Simulation summary

MoRh<sub>5</sub>RuTa (Pmm2) by SevenNet-0 (machine-learned potential) → lowest optical phonon at the zone centre (negative if imaginary) 28.33 cm⁻¹
Li2InGaSe2Te2 (P1) by WC (remark: doubtful: it includes the strain energy of another functional's geometry) → energy relative to the C2 order 40.25 meV/atom
Nb<sub>2</sub>ScTa<sub>6</sub> (P-3m1), +2% [11-20] uniaxial strain by TM → density of states within about 0.2 eV of the Fermi level 1.207 states/eV per atom
NbGe2 (I4/mmm) by HISS → volume 15.9 Å³ per atom
PdS<sub>6</sub>Ta<sub>2</sub> (C2/m), +3% biaxial strain parallel to (100) by vdW-DF-C09 → density of states within about 0.2 eV of the Fermi level 0.094 states/eV per atom
CTi (P6<sub>3</sub>/mmc) by PET-MAD-S 1.6 (machine-learned potential) → energy of formation -0.57 eV per atom [measured: CTi (Fm-3m): formation enthalpy -0.954 eV/atom (298.15 K, oxygen bomb calorimetry)]
NiSi<sub>3</sub>TiW (Amm2) by r2SCAN → density of states within about 0.2 eV of the Fermi level 0.467 states/eV per atom
CdTiO3 (Pna21), -0.75% biaxial strain in the (010) plane by PBEsol → volume 10.9 Å³ per atom [measured: unstrained CdTiO3 (Pna21): volume 11.03 Å³/atom (diffraction)]
CoIr<sub>2</sub>Mo (Cmcm), +1.5% biaxial strain parallel to (001) by PET-OMAD-S (machine-learned potential) → volume 13.5 Å³ per atom
Nb<sub>3</sub>Se<sub>10</sub>V (Pm), +2% biaxial strain parallel to (001) by rev-vdW-DF2 → density of states within about 0.4 eV of the Fermi level 0.300 states/eV per atom, energy relative to the unstrained cell 5.548 meV/atom, mean in-plane stress, positive in tension 1.708 GPa
HgPb<sub>5</sub>S<sub>3</sub>Te<sub>3</sub> (P3m1) by evGW0@r2SCAN → computed band gap 1.01 eV
BaMg2Cu3 (P4/mmm) by PET-OMat-S (machine-learned potential) → bulk modulus 45 GPa
LaLi<sub>2</sub>S<sub>4</sub>Y (I-4m2) by MACE-MPA-0 (machine-learned potential) → volume 22.2 Å³ per atom
Al<sub>3</sub>Ga<sub>3</sub>InSb<sub>7</sub> (R3m) by PET-OMAD-S (machine-learned potential) → energy of formation -0.11 eV per atom
ordered Ga<sub>0.25</sub>Al<sub>0.75</sub>As<sub>0.5</sub>P<sub>0.5</sub> (Pm) by vdW-DF2 (remark: doubtful) → mean electron mass 0.22 electron masses
BLi (P6<sub>3</sub>/mmc) by PBEsol → density of states within about 0.2 eV of the Fermi level 0.159 states/eV per atom